beta-Ti
functional: PBE
remark: doubtful: it includes the strain energy of another functional's geometry
E − E(P6/mmm): 117.1 meV atom⁻¹

C40 VSi2 [P6422]
functional: PBEsol
density of states within about 0.2 eV of the Fermi energy: 0.584 states/eV per atom
E − E(P6222): 0.00 meV atom⁻¹

NiBrI [R3m]
functional: PBE
remark: doubtful: it includes the strain energy of another functional's geometry
formation energy from the elements: -0.40 eV atom⁻¹

tetragonal CoFe₃ [P4/mmm]
functional: PBEsol
remark: without LO-TO splitting
highest-frequency Γ mode without LO–TO splitting: 287 cm⁻¹

α-Si₃N₄, -3% biaxial strain in the (0001) plane
functional: PBE
remark: doubtful
electron band mass: 0.83 m0
lab value: Si3N4 (amorphous): electron mass = 0.5 m_e (film, approximate value)

orthorhombic InSc₂N₃ [Cmc2₁], on the lattice of InGa2N3
functional: LDA
electron band mass: 0.57 m0

monoclinic HfZr₂TiN₄ [P2/m]
functional: PET-OMAD-S (machine-learned potential)
average volume per atom: 11.1 Å³ per atom

2H-AgGaO₂ [P6₃/mmc], -3.6% biaxial strain in the (0001) plane
functional: PBE
average volume per atom: 11.8 Å³ per atom
lab value: unstrained AgGaO2 (Pna21): volume = 13.59 Å³/atom (293 K, diffraction)

trigonal Fe₂NCl [P3m1]
functional: PBEsol
magnetic moment: 1.08 μ_B/atom

beta-Pt₂Si, at 5 GPa
functional: r2SCAN
average volume per atom: 14.2 Å³ per atom
lab value: Pt2Si (I4/mmm) at ambient pressure: volume = 15.49 Å³/atom (diffraction)

trigonal La₃FeO₆ [P3m1], on the lattice of La3LuO6
functional: PBE
calculated energy band gap: 0.82 eV

trigonal ordered Mg₀.₅Zn₀.₅O [P3m1], at 16 GPa
functional: PBEsol
static dielectric constant ε_0: 8.5

monoclinic GaB₃N₂P₂ [Cm]
functional: PBE+D3(BJ)
average volume per atom: 11.0 Å³ per atom

AgCrZrS4 [P2/m], on the lattice of AgCrZrSe4
functional: PBE
maximum site-projected spin moment: 2.754 μ_B

cubic CsRbO [F-43m], -1.5% biaxial strain in the (001) plane, other dimensions held
functional: PBEsol
nearest-neighbor distance averaged over all atoms: 2.955 Å
smallest first-neighbour distance of oxygen: 2.955 Å
longest O–neighbour distance in the first coordination sphere: 2.955 Å

hexagonal AlB₂As₃ [P-6m2], at 1 GPa
functional: PBE+D3(BJ)
a: 3.376 Å
c lattice constant: 20.85 Å
mass per unit volume: 4.412 g/cm3
nearest-neighbor distance averaged over all atoms: 2.090 Å
smallest first-neighbour distance of arsenic: 1.949 Å
longest As–neighbour distance in the first coordination sphere: 2.494 Å

orthorhombic Hf₂ZrTiO₈ [Pmm2], at 1.5 GPa
functional: LDA
average volume per atom: 10.3 Å³ per atom

Cu2GaAlO4 [P-3m1]
functional: PBEsol
G_Hill: 70.38 GPa
isotropic Young's modulus in the Voigt–Reuss–Hill (VRH) scheme: 186.1 GPa
stiffness matrix element C11: 267.3 GPa
stiffness matrix element C12: 83.86 GPa
stiffness matrix element C13: 102.8 GPa

triclinic HfPbSi₂N₄O₂ [P1]
functional: SevenNet-l3i5+D3(BJ) (machine-learned potential)
formation energy from the elements: -1.16 eV atom⁻¹

Mg6CdZnO8 [P4/mmm], +1% uniaxial strain along [001]
functional: PBEsol
a: 4.313 Å
c lattice constant: 8.666 Å
mass per unit volume: 4.652 g/cm3
nearest-neighbor distance averaged over all atoms: 2.115 Å
smallest first-neighbour distance of oxygen: 2.035 Å
longest O–neighbour distance in the first coordination sphere: 2.298 Å

orthorhombic ordered Ge₀.₂₅Si₀.₇₅ [Pmn2₁], -1.5% biaxial strain in the (010) plane
functional: GFN1-xTB (tight binding)
average volume per atom: 22.1 Å³ per atom

hexagonal-diamond Ge [P6₃/mmc], +3.6% shear strain between [11-20] and [0001]
functional: GFN1-xTB (tight binding)
lowest optical phonon frequency at Γ (imaginary shown as negative): 49.05 cm⁻¹

Sn3SSe5 [P3m1], -4.5% uniaxial strain along [0001]
functional: PET-OMat-S+D3(BJ) (machine-learned potential)
average volume per atom: 24.3 Å³ per atom

hexagonal CrVS₄ [P-6m2]
functional: LDA
density of states within about 0.2 eV of the Fermi energy: 0.505 states/eV per atom
maximum site-projected spin moment: 0.000 μ_B